First-principles data

BiSbSe3 [No. 160], free-standing 2D crystal, 1-layer slab
functional: PBE+D3
remark: doubtful: it includes the strain energy of another functional's geometry
ΔEf: -0.26 eV atom⁻¹

SiTiN2 [No. 166]
functional: PBE
average volume per atom: 8.7 Å3/atom

ZrTiSi2 [No. 31], neutral native zirconium interstitial (Zr(i)), vs. pure elements, 32 atoms/cell
functional: r2SCAN
remark: doubtful: it includes the strain energy of another functional's geometry
E_form: 5.07 eV

YSc3In4Al4N12 [No. 156]
functional: PBEsol
average volume per atom: 11.0 Å3/atom

Mo4Se7Te [No. 156], neutral tellurium on the molybdenum site (TeMo) (site 4 of 4), supercell of 48 atoms
functional: PBEsol
net spin magnetic moment per cell: 0.001 μ_B
maximum atom-resolved spin moment: 0.000 μ_B

InSc2AlO6 [Cm]
functional: PBE
remark: doubtful
harmonic average of the effective mass of holes over crystal directions: 3.930 m₀

SnO2 [P3221], (0001) surface, 6.4 Å film
functional: PBE
ionization potential (IP): 7.97 eV
experiment: SnO2 (rutile, P42/mnm): ionisation energy = 8.5 eV

TiSiC2 [No. 186], (10-10) face, 13.8 Å slab
functional: PBE
mean nearest-neighbour (NN) spacing: 1.897 Å
geometric slab thickness excluding atomic radii: 13.35 Å
minimum distance between any two atoms: 1.798 Å

SiGeO4 [No. 4]
functional: HSE06@PBE
calculated band gap: 6.49 eV

InGaO3 [R3c], neutral O interstitial, 40-atom cell, from the pure elements
functional: SevenNet-0 (machine-learned potential)
E_form: 2.08 eV

alpha-Sr2VO4 [I4/mmm], (001) surface, 6.4 Å film
functional: PBE
mean nearest-neighbour (NN) spacing: 2.145 Å
geometric slab thickness excluding atomic radii: 3.973 Å
minimum distance between any two atoms: 1.913 Å

tetragonal thallium monoselenide, (101) face, 10.8 Å slab
functional: r2SCAN
mean nearest-neighbour (NN) spacing: 2.761 Å
geometric slab thickness excluding atomic radii: 8.958 Å
minimum distance between any two atoms: 2.497 Å

TaSiC2 [No. 186], neutral silicon on the tantalum site (SiTa), supercell of 32 atoms
functional: PBEsol
average outward displacement of the defect's nearest neighbors: -0.158 Å
largest atomic shift in the host crystal: 0.184 Å

Al3P2As [No. 44], (010) face, 11.8 Å slab
functional: PBE+D3
E_vac − E_CBM: 4.46 eV

Sc2Nb2BC [Cm]
functional: LDA
remark: doubtful: it includes the strain energy of another functional's geometry
ΔEf: -0.35 eV atom⁻¹

GaBAl2N4 [No. 6]
functional: PET-OMat-S (machine-learned potential)
remark: doubtful: the cell and its end members may not have kept one structure
alloy formation enthalpy from the Pmn21 parent compounds GaAlN2 and BAlN2: 62.73 meV atom⁻¹

SnGe7Si2 [No. 160], gallium atom occupying a silicon lattice site (GaSi) (next to 4 Ge), 16.7% Ga doping
functional: PBE
density of states within about 0.4 eV of the Fermi energy: 0.107 states/eV per atom

diamond (carbon)
functional: PBE
maximum zone-centre vibrational frequency of the computational cell: 1295 1/cm

GaAl2As3 [No. 44], (100) face, 12.1 Å slab
functional: HSE06@PBE
ionization potential (IP): 5.59 eV

SnZnSe2 [R3m]
functional: PBEsol+D3
ΔEf: -0.34 eV atom⁻¹

gallium arsenide [No. 166], (0001) face, 13.3 Å slab
functional: rSCAN
E_vac − EF: 4.20 eV
experiment: GaAs (F-43m): work function = 4.9 eV (photoelectric)

Pt3Ni4 [No. 12], (100) face, 5.3 Å slab
functional: r2SCAN
E_vac − EF: 5.05 eV

SrAg2Si2 [No. 139], arsenic atom occupying a silicon lattice site (AsSi), 1 out of 10
functional: PET-OMAD-S (machine-learned potential)
energy of substitution: -0.50 eV

epsilon-indium sulfide, (0001) face, 8.9 Å slab
functional: HSE06@PBE
ionization potential (IP): 7.48 eV

orthorhombic tin monosulfide [No. 62]
functional: LDA
calculated largest energy gap near the Fermi level: 0.724 eV
calculated energy gap between occupied and unoccupied states: 0.724 eV
experiment: band gap = 1.16 eV (orthorhombic (GeS-type, Pnma), single crystal, 20 K, x-polarised optical absorption)

CoCu [No. 12], (100) face, 10.1 Å slab
functional: PBEsol
E_vac − EF: 5.00 eV

palladium diselenide [No. 205]
functional: PBEsol
lattice parameter along the a axis: 6.152 Å
volumetric mass density: 7.540 g/cm3
mean nearest-neighbour (NN) spacing: 2.495 Å
minimum distance between any two atoms: 2.458 Å
experiment: PdSe2 (distorted pyrite-type orthorhombic, Pbca): density = 6.77 g/cm³

Ti2Si3C5 [No. 156]
functional: LDA
remark: doubtful: it includes the strain energy of another functional's geometry
ΔEf: -0.16 eV atom⁻¹

hexagonal ReB2 [P63/mmc], neutral O interstitial, 54-atom cell
functional: r2SCAN
largest atomic shift in the host crystal: 0.492 Å

ZnBi [No. 61], (001) face, 4.2 Å slab
functional: PET-OMat-S (machine-learned potential)
E_surf: 0.16 J/m^2

FeAlO2Cl2 [No. 25]
functional: rev-vdW-DF2
remark: not the ground state
density of states within about 0.2 eV of the Fermi energy: 0.572 states/eV per atom
spin polarization P close to the Fermi level: -33.70 %
maximum atom-resolved spin moment: 3.405 μ_B

SrNiO2 [No. 63], (001) face, 5.6 Å slab
functional: PBEsol
E_surf: 1.11 J/m^2